First-principles data

At the r²SCAN+U level, KVO(PO4) in P4/n shows a shear elastic modulus of 22 GPa and a Young's modulus E of 54 GPa. At the r²SCAN+rVV10 level, BiMnRhSe4 in P21/m shows a net magnetic moment μ of 0.00 Bohr magnetons per atom. According to r2SCAN, Sc2SeS2 in C2/m has a bulk modulus K of 59 GPa. According to r2SCAN, HfMnZn2 in P21/m has a mass density of 9.65 g/cm3, an E_compound − E_competing phases of 22 meV per atom, a cohesion energy of 3.34 eV per atom and an electronic density of states at the Fermi level N(EF) of 0.58 per eV per atom. According to r²SCAN+rVV10, Tl2HgGeTe4 in I-42m has a calculated min. direct gap of 0.47 eV. At the r2SCAN level, Sc2Ge5 in Pmm2 shows a mass density of 5.20 g/cm3, an E_compound − E_competing phases of 27 meV per atom, a cohesion energy of 4.41 eV per atom and an electronic density of states at the Fermi level N(EF) of 0.32 per eV per atom. According to r2SCAN, ordered Fe3Ge0.5Si0.5 in P4/mmm has a net magnetic moment μ of 1.78 Bohr magnetons per atom. According to r²SCAN+rVV10, TiIr2O7 in P21/c has a maximum magnetic moment on an individual atom of 0.60 μ_B, a saturation magnetization of 0.00 T, a modulus of the electron spin polarization P(EF) of 0.00 % and a ferromagnetic stabilization energy relative to the lowest competing magnetic order of -27 meV per magnetic atom. According to HSEsol, Cs4AgSb2Cl12 in P4/mmm has a net magnetic moment μ of 0.00 Bohr magnetons per atom. At the r²SCAN+DMFT at 600 K with a fixed double counting, paramagnetic level, FePd2Ge3 in Pnma (double counting: fixed, bands: r2scan, kelvin: 600) shows an Eg (DMFT, paramagnetic) of 0.0 eV, a largest screened local moment along one axis from paramagnetic DMFT of 0.82 μ_B and a max. local √⟨m_z²⟩ (DMFT) of 1.88 μ_B. According to SCAN, KNH2 in P21/m has a volume per atom of 12.9 Å^3/atom. Experimentally, it has a volume of 13.86 Å³/atom (diffraction). According to r²SCAN+U, CeMnInCl6 in P42nm has a mass density of 3.16 g/cm3 and an E_compound − E_competing phases of 86 meV per atom. At the r2SCAN level, LiTi2VN4 in I-4m2 shows a volume per atom of 8.9 Å^3/atom. According to r2SCAN, cubic RhSi in P213 has a formation energy from the elements of -0.81 eV per atom. When it is measured, the formation enthalpy is -122.17 kJ/mol. At the r2SCAN level, ZnAl2SiO6 in P-31m shows a volume per atom of 10.0 Å^3/atom. According to r2SCAN, Al2Mo3N6 in P6322 has a net magnetic moment μ of 0.00 Bohr magnetons per atom. According to PET-MAD, harmonic, on a structure that the potential relaxed and DFT didn't, Sr2Mg3O5 in Pmmn has a minimum optical mode frequency at Γ from a machine-learning force field (MLFF, imaginary modes negative) of 51 cm^-1, a ML-potential frequency of the top Gamma-point phonon excluding the LO shift of 660 cm^-1, a lowest cell-doubling zone-boundary phonon frequency (MLIP, imaginary modes shown as negative) of 27 cm^-1, a frequency of the most unstable phonon mode with a machine-learned interatomic potential (negative, or 0 if all modes are stable) of 0 cm^-1, a phonon ω_max (MLIP) of 660 cm^-1 and an average vibrational frequency calculated with a machine-learned force field of 332 cm^-1. According to r²SCAN+DMFT at 600 K with a fixed double counting, paramagnetic, ScTiCoPd4Pt in P4/mmm (double counting: fixed, bands: r2scan, kelvin: 600) has an Eg (DMFT, paramagnetic) of 0.0 eV and a largest screened local moment along one axis from paramagnetic DMFT of 0.85 μ_B. At the HSE06 level, Ag3Cu2F9 in R-3c shows a calculated min. direct gap of 1.98 eV. At the r²SCAN+rVV10 level, NaInSb in P-3m1 shows a volume per atom of 31.0 Å^3/atom. According to HSE06, SrHgSb2O7 in P4122 has a calculated electronic band gap of 1.93 eV. At the derived from our DFT code (r²SCAN) and from the RPA on formation and cohesion (on r²SCAN's orbitals) level, VN in P63/mmc shows an absolute difference between the RPA and DFT formation energies of 0.16 eV per atom. At the r²SCAN+rVV10 level, Co2Ni(10-10) in P-3m1 shows a surface energy of 2.96 J m-2. According to r2SCAN, Re3C in P63/mmc has a mass density of 19.17 g/cm3, a cohesion energy of 7.59 eV per atom and an electronic density of states at the Fermi level N(EF) of 0.327 per eV per atom. At the r2SCAN level, VRu3Si2(021) in Cmcm shows a surface energy of 1.88 J m-2. According to r2SCAN, YRhWO6 in Pna21 has a calculated electronic band gap of 1.24 eV. At the r2SCAN level, La2NbO4 in I-4m2 shows a maximum magnetic moment on an individual atom of 0.16 μ_B, a saturation magnetization of 0.01 T, a modulus of the electron spin polarization P(EF) of 11 % and a ferromagnetic stabilization energy relative to the lowest competing magnetic order of 8 meV per magnetic atom. According to r²SCANh, Mn4GeSe2 in I4/mmm has a calculated electronic band gap of 1.62 eV. According to r²SCAN+rVV10, RuSF2 in P21/c has a formation energy from the elements of -1.42 eV per atom. According to r2SCAN, Cs3NaGe2Si2(011) in Pnma (remark: perhaps lowered by a distortion) has a surface energy of 0.28 J m-2. According to derived from VASP (r²SCAN) and from the RPA on formation and cohesion (on r²SCAN's orbitals), ordered CuI0.5Br0.5 in I-42d has a formation energy difference (RPA − DFT) of -0.13 eV per atom. According to r2SCAN, CaZr5C3 in P4/mmm has a maximum magnetic moment on an individual atom of 0.20 μ_B, a saturation magnetization of 0.00 T, a modulus of the electron spin polarization P(EF) of 0.00 % and a ferromagnetic stabilization energy relative to the lowest competing magnetic order of -4 meV per magnetic atom.